DFT results

crystal; space group; system; method; remark; result; expt.
cubic Na₂S; -; at 4 GPa; B3LYP; -; calculated smallest direct gap 4.408 eV; -
delta-Al3Ni2; P-3m1; +3% uniaxial strain along [0001]; EAM (force field); -; "energy relative to the unstrained cell 3.544 meV/atom; uniaxial stress, positive in tension 2.364 GPa"; -
cubic ZrAl₃; -; -; DFT-PBEsol; -; bulk modulus 109 GPa; -
CsAu; Pm3̄m; +2.4% biaxial strain in the (110) plane; SevenNet-0 (machine-learned potential); -; "energy relative to the unstrained cell 2.571 meV/atom; mean in-plane stress, positive in tension 0.386 GPa"; -
hcp Sc; P63/mmc; -; PET-MAD-S 1.6 (machine-learned potential); -; bulk modulus 48 GPa; bulk modulus 56.7 GPa (298 K)
3C-SiC; F-43m; -1.2% biaxial strain in the (001) plane; DFT (LDA); doubtful; hole mass (harmonic mean over directions) 0.511 m_e; unstrained SiC (3C, F-43m): hole mass 0.45 m_e
InAl₂P₃; I4̄m2; on the lattice of InAl2As3; PBE0@PBE; -; calculated band gap 2.76 eV; -
3C-GaP; -; -2.4% biaxial strain in the (001) plane; PBE0@PBE; -; calculated band gap 2.63 eV; unstrained GaP (F-43m): band gap 2.35 eV
cubic perovskite CsHgF₃; Pm3̄m; -; DFT-PBEsol; -; "Poisson's ratio (Hill average) 0.363; longitudinal speed of sound in a polycrystal 3.487 km/s; transverse speed of sound in a polycrystal 1.617 km/s; elastic Debye temperature 202.5 K"; -
B3 BeSe; -; -; PBE0@PBE; -; calculated band gap 4.11 eV; band gap 4.3 eV (adamantine, 300 K)
InGaN2; P-4m2; +1% biaxial strain in the (110) plane; DFT-PBEsol; -; calculated smallest direct gap 0.228 eV; In0.5Ga0.5N (alloy, wurtzite, P63mc): band gap 1.75 eV (film, 295 K, optical absorption)
cubic LaH₂; -; -; DFT-PBE; without LO-TO splitting; highest zone-center phonon frequency 946 cm⁻¹; -
rocksalt CaS; -; +0.75% biaxial strain in the (001) plane; DFT (LDA); -; calculated smallest direct gap 2.853 eV; unstrained CaS (Fm-3m): smallest direct gap 5.3 eV
AlB₂P₃; Imm2; -; PET-OMAD-S (machine-learned potential); -; "longitudinal speed of sound in a polycrystal 9.318 km/s; transverse speed of sound in a polycrystal 5.543 km/s; elastic Debye temperature 756.6 K"; -
L10 AuCu; -; -; DFT-PBEsol; -; elastic Debye temperature 239.4 K; -
Ni₃Y₂S₂; R3̄m; -; DFT-PBE; -; volume 17.1 Å³ per atom; -